{"formula": "Hf₂C", "sg": "No. 164", "xc": "PET-MAD-S 1.6 (machine-learned potential)", "remark": "without LO-TO splitting", "highest optical phonon frequency at Γ [cm⁻¹]": 533}
{"formula": "GaBP₂", "sg": "No. 160", "xc": "PET-MAD-S 1.6+D3(BJ) (machine-learned potential)", "G_H [GPa]": 82.14, "polycrystalline Young's modulus (Hill) [GPa]": 199.0, "elastic modulus C11 [GPa]": 216.9, "elastic modulus C12 [GPa]": 51.18, "elastic modulus C13 [GPa]": 53.94, "elastic modulus C33 [GPa]": 291.6}
{"formula": "ZnHg₂Te₃", "sg": "No. 119", "xc": "GGA-PBEsol", "bulk modulus [GPa]": 44}
{"formula": "TaW2MoN4", "sg": "Amm2", "xc": "HSE", "D(E) averaged from about 0.2 eV below to about 0.2 eV above E_F [states/eV per atom]": 0.311}
{"formula": "AlGaN₂", "sg": "No. 160", "case": "-0.8% biaxial strain in the (0001) plane", "measured": "Al0.5Ga0.5N (alloy, P63mc): electronic permittivity 4.4 (film, in the basal plane, infrared ellipsometry)", "xc": "GGA-PBEsol", "lowest zone-center optical phonon frequency (negative if imaginary) [cm⁻¹]": 112.1, "direction-averaged optical dielectric constant": 5.184, "long-wavelength refractive index n_∞ averaged over polarisation directions": 2.277, "birefringence Δn (n_e − n_o)": 0.005}
{"formula": "Sr₂LaSi₆", "sg": "No. 191", "xc": "GGA-PBEsol", "average volume per atom [A^3/atom]": 21.7}
{"formula": "Rb2LiInF6", "sg": "Fm-3m", "xc": "WC", "computed direct band gap [eV]": 5.506}
{"formula": "Sn₃S₃Se₂Te", "sg": "No. 146", "xc": "SCAN+rVV10", "remark": "doubtful", "hole eff. mass (directional harmonic avg.) [m0]": 0.703}
{"formula": "NaLiCuPS₄", "sg": "No. 82", "case": "+0.8% biaxial strain in the (001) plane", "xc": "GGA-PBEsol", "static dielectric constant κ": 9.4}
{"formula": "Cd₃ZnSe₂Te₂", "sg": "No. 38", "xc": "Stillinger-Weber (force field)", "bulk modulus [GPa]": 52}
{"formula": "Rb2LuGaBr5Cl", "sg": "P1", "xc": "GGA-PBEsol", "remark": "doubtful: the cell and its end members may not have kept one structure", "ΔE_mix vs. R3̄ Rb₂LuGaBr₆ and R3̄ Rb₂LuGaCl₆ [meV per atom]": -2.167}
{"formula": "PbSi₄C₅", "sg": "No. 82", "xc": "GGA-PBEsol", "computed E_gap [eV]": 1.85}
{"formula": "layered lithium niobite", "case": "+2.4% biaxial strain in the (11-20) plane", "xc": "r2SCANh", "computed direct band gap [eV]": 2.152}
{"formula": "Ga₂AlNP₂", "sg": "No. 119", "xc": "LDA (VWN)", "CBM effective mass [m0]": 0.14}
{"formula": "Ba₂MgSeO₆", "sg": "No. 225", "xc": "AM05", "remark": "without LO-TO splitting", "highest optical phonon frequency at Γ [cm⁻¹]": 667}
{"formula": "BaMnWO6", "sg": "P312", "case": "+2% uniaxial strain along [11-20], other dimensions held", "xc": "r²SCAN", "lowest zone-center optical phonon frequency (negative if imaginary) [cm⁻¹]": 66.16}